DFT results

At the GGA-PBE level, La2 Zn17 (R-3m, No. 166) shows a formation energy per atom of -0.26 eV per atom. In the lab, it shows a formation enthalpy of -473.2 kJ/mol (powder, 298 K, solution calorimetry in liquid tin).
According to optB88-vdW, 3R-MoS2 (R3m, No. 160) (external pressure of 2 GPa) has a volume per atom of 17.6 Å^3/atom. Experimentally, MoS2 (R3m) at ambient pressure has a volume of 17.73 Å³/atom (diffraction).